Calculated properties

We ran PBEsol on MnK2Cl4Br2 (space group I4/mmm, #139) (-1.2% uniaxial deformation along [001]) and found that its lattice parameter a is 6.945 Å, its c is 9.695 Å, its crystallographic density Dx is 3.087 g/cm^3, its nearest-neighbor distance averaged over all atoms is 2.560 Å, its shortest Br nearest-neighbour distance is 2.431 Å and its longest Br bond length in the first coordination shell is 2.431 Å.
When Al2CuAgS4 (space group I-42m, #121) (+1% isotropic strain within the (001) plane) is calculated with HSE06, the lattice parameter a is 5.347 Å, the c is 11.21 Å, the crystallographic density Dx is 3.666 g/cm^3, the nearest-neighbor distance averaged over all atoms is 2.320 Å, the shortest Al nearest-neighbour distance is 2.282 Å and the longest Al bond length in the first coordination shell is 2.282 Å.
We ran r2SCAN on GaCoSc2 (space group P4/mmm, #123) and found that its lattice parameter a is 3.248 Å, its c is 6.571 Å, its crystallographic density Dx is 5.235 g/cm^3 and its nearest-neighbor distance averaged over all atoms is 2.789 Å.
We ran r2SCAN on Cu2Pd6B (space group Fm-3m, #225) and found that its lattice parameter a is 7.930 Å, its crystallographic density Dx is 10.34 g/cm^3, its nearest-neighbor distance averaged over all atoms is 2.204 Å, its shortest Cu nearest-neighbour distance is 2.804 Å and its longest Cu bond length in the first coordination shell is 2.804 Å.
When Mo3SSe5 (space group Cm, #8) (-0.75% isotropic strain within the (001) plane) is calculated with r2SCAN+D3(BJ), the lattice parameter a is 12.93 Å, the unit-cell parameter b is 3.258 Å, the c is 9.946 Å, the crystallographic density Dx is 6.666 g/cm^3, the nearest-neighbor distance averaged over all atoms is 2.479 Å and the shortest Mo nearest-neighbour distance is 2.398 Å.
We ran PBEsol on In4MnMgSe8 (space group R3m, #160) (remark: not the ground state) and found that its lattice parameter a is 7.983 Å, its c is 19.30 Å, its crystallographic density Dx is 5.473 g/cm^3 and its nearest-neighbor distance averaged over all atoms is 2.632 Å.
We ran r2SCAN on HfTa2VC3 (space group R3m) and found that its lattice parameter a is 3.120 Å, its c is 30.33 Å, its crystallographic density Dx is 12.22 g/cm^3 and its nearest-neighbor distance averaged over all atoms is 2.168 Å.
When AlY3Te6 (space group R-3, #148) (at a pressure of 4 GPa) is calculated with HSE06, the lattice parameter a is 7.186 Å, the c is 19.76 Å, the crystallographic density Dx is 5.972 g/cm^3, the nearest-neighbor distance averaged over all atoms is 2.834 Å, the shortest Te nearest-neighbour distance is 2.762 Å and the longest Te bond length in the first coordination shell is 3.039 Å.
When RuTa7 (space group I4/mmm, #139) is calculated with r2SCAN, the lattice parameter a is 4.606 Å, the c is 13.07 Å, the crystallographic density Dx is 16.38 g/cm^3 and the nearest-neighbor distance averaged over all atoms is 2.804 Å.
When Mo3WS2Se6 (space group P3m1, #156) is calculated with r2SCAN+rVV10, the lattice parameter a is 3.274 Å, the c is 25.90 Å, the crystallographic density Dx is 6.971 g/cm^3 and the nearest-neighbor distance averaged over all atoms is 2.491 Å.
When V5Si (space group Cmmm, #65) (-1% isotropic strain within the (001) plane) is calculated with r2SCAN, the lattice parameter a is 4.038 Å, the unit-cell parameter b is 12.16 Å, the c is 3.168 Å, the crystallographic density Dx is 6.036 g/cm^3, the nearest-neighbor distance averaged over all atoms is 2.534 Å and the shortest Si nearest-neighbour distance is 2.566 Å.
We ran r2SCAN on InBa2O4 (space group I4/mmm, #139) and found that its lattice parameter a is 4.223 Å, its c is 13.27 Å, its crystallographic density Dx is 6.365 g/cm^3 and its nearest-neighbor distance averaged over all atoms is 2.255 Å.
We ran PBEsol on Rh2USi2 (space group Fmmm, #69) (+0.75% isotropic strain within the (110) plane) and found that its lattice parameter a is 5.591 Å, its unit-cell parameter b is 5.657 Å, its c is 10.06 Å, its crystallographic density Dx is 10.44 g/cm^3, its nearest-neighbor distance averaged over all atoms is 2.504 Å and its shortest Si nearest-neighbour distance is 2.345 Å.
In the lab, C7H12Cl6N6O6 (C2) shows a = 17.865, b = 8.465, c = 6.117 Å (single crystal, 295 K, single-crystal X-ray diffraction, on the paper's own axes). When C7H12Cl6N6O6 (space group C2, #5) (at a pressure of 1 GPa) is calculated with r2SCAN+D3(BJ), the lattice parameter a is 16.77 Å, the unit-cell parameter b is 8.450 Å, the c is 5.845 Å, the crystallographic density Dx is 1.977 g/cm^3, the nearest-neighbor distance averaged over all atoms is 1.236 Å and the shortest C nearest-neighbour distance is 1.237 Å.
We ran PBEsol on CrPt6Bi (space group P4/mmm) and found that its lattice parameter a is 3.963 Å, its c is 8.108 Å, its crystallographic density Dx is 18.67 g/cm^3 and its nearest-neighbor distance averaged over all atoms is 2.741 Å.
We ran HSE06 on GaInB4As6 (space group Cm, #8) (-2% uniaxial deformation along [001]) and found that its lattice parameter a is 6.316 Å, its unit-cell parameter b is 10.92 Å, its c is 6.195 Å, its crystallographic density Dx is 5.620 g/cm^3, its nearest-neighbor distance averaged over all atoms is 2.141 Å and its shortest As nearest-neighbour distance is 2.069 Å.
As measured, Lu2S3 (rhombohedral, R-3c) has a density of 6.26 g/cm³ (298 K). When Lu2S3 (space group Pnma, #62) is calculated with r2SCAN, the lattice parameter a is 10.41 Å, the unit-cell parameter b is 3.771 Å, the c is 10.38 Å, the crystallographic density Dx is 7.270 g/cm^3, the nearest-neighbor distance averaged over all atoms is 2.715 Å and the shortest S nearest-neighbour distance is 2.686 Å.
When Fe3Co3PdNi5 (space group Pmm2) (at 16 GPa) is calculated with PBEsol, the lattice parameter a is 3.459 Å, the unit-cell parameter b is 3.496 Å, the c is 10.33 Å, the crystallographic density Dx is 9.897 g/cm^3, the nearest-neighbor distance averaged over all atoms is 2.415 Å and the shortest Co nearest-neighbour distance is 2.398 Å.
When C12H10N2Te2 (space group P1, #1) (at a pressure of 1.5 GPa) is calculated with r2SCAN+D3(BJ), the lattice parameter a is 5.119 Å, the unit-cell parameter b is 6.847 Å, the c is 8.593 Å, the crystallographic density Dx is 2.612 g/cm^3, the nearest-neighbor distance averaged over all atoms is 1.248 Å and the shortest C nearest-neighbour distance is 1.088 Å.
When SnPb5S5Te (space group P3m1, #156) is calculated with PBEsol, the lattice parameter a is 4.109 Å, the c is 22.25 Å, the crystallographic density Dx is 7.365 g/cm^3 and the nearest-neighbor distance averaged over all atoms is 2.911 Å.
We ran r2SCAN on Ru2ScLaO6 (space group R3, #146) and found that its lattice parameter a is 5.373 Å, its c is 14.70 Å, its crystallographic density Dx is 6.535 g/cm^3 and its nearest-neighbor distance averaged over all atoms is 2.079 Å.
When Ag2BeSiS4 (space group C2, #5) (ordered I-4 structure) is calculated with HSE06, the lattice parameter a is 5.630 Å, the c is 9.668 Å, the crystallographic density Dx is 4.130 g/cm^3 and the nearest-neighbor distance averaged over all atoms is 2.232 Å.
When GaTlO2 (space group Ima2, #46) is calculated with HSE06, the lattice parameter a is 5.810 Å, the unit-cell parameter b is 8.083 Å, the c is 5.423 Å, the crystallographic density Dx is 7.983 g/cm^3 and the nearest-neighbor distance averaged over all atoms is 2.041 Å.
We ran HSE06+D3 on PtSnTiS6 (space group R3, #146) (-1% isotropic strain within the (0001) plane) and found that its lattice parameter a is 6.033 Å, its c is 17.82 Å, its crystallographic density Dx is 4.912 g/cm^3, its nearest-neighbor distance averaged over all atoms is 2.399 Å, its shortest Sn nearest-neighbour distance is 2.523 Å and its longest Sn bond length in the first coordination shell is 2.538 Å.